DFT results

We ran optB88-vdW on W2MoV3Si3 (I4mm, no. 107) and found that its computed VBM–CBM gap is 0.00 eV.
We ran vdW-DF on Pt2Al (P63/mmc) and found that its electronic DOS in a window of about ±0.2 eV centered on the Fermi energy is 0.298 states/eV per atom.
We ran PBE on tetragonal lead titanate (P4mm, no. 99) (-1.2% uniaxial strain parallel to [100]) and found that its atomic volume is 14.1 Å3/atom. As measured, unstrained PbTiO3 (P4mm) has a volume of 12.62 Å³/atom (298 K, diffraction).
When AlB3N3Sb (Pmm2, no. 25) is calculated with vdW-DF-C09, the computed VBM–CBM gap is 0.00 eV.